1. CdI2-type CoBr<sub>2</sub>: BEEF-vdW Co spin moment 2.50 μ_B [experimental value: ordered moment 2.86 μB (for Co, 4.2 K)]
2. columbite Nb<sub>2</sub>CoO<sub>6</sub>: B3LYP Co spin moment 2.61 μ_B
3. alpha-CoI<sub>2</sub>: r²SCAN0 Co spin moment 2.71 μ_B
4. trirutile Ta<sub>2</sub>CoO<sub>6</sub>: r²SCANh Co spin moment 2.62 μ_B
5. rhombohedral cobalt tin sulfide (Co<sub>3</sub>Sn<sub>2</sub>S<sub>2</sub>) (R-3m): optB86b-vdW Co spin moment 0.35 μ_B [experimental value: ordered moment 0.269 μB (rhombohedral shandite-type kagome, for Co, 2 K, neutron powder diffraction)]
6. calcite-type CoCO<sub>3</sub>: r2SCAN meta-GGA Co spin moment 2.58 μ_B
7. hcp Co (P6<sub>3</sub>/mmc): RPBE Co spin moment 1.74 μ_B [experimental value: ordered moment 1.72 μB (for Co, 0 K, neutron diffraction)]
8. orthorhombic cobalt gallium oxide (CoGa<sub>2</sub>O<sub>4</sub>) (Imma): revPBE Co spin moment 2.47 μ_B
9. trigonal cobalt niobium oxide (Co<sub>4</sub>Nb<sub>2</sub>O<sub>9</sub>) (P-3c1): PBE+D3 (remark: D3 may have made this false) Co spin moment 2.41 μ_B [experimental value: ordered moment 3 μB (for Co, 4.2 K)]
10. ilmenite TiCoO<sub>3</sub>: RPBE Co spin moment 2.46 μ_B [experimental value: ordered moment 3.08 μB (ilmenite, for Co, 1.5 K, neutron powder diffraction)]
11. full-Heusler GaTiCo<sub>2</sub>: HSE06 hybrid DFT Co spin moment 1.62 μ_B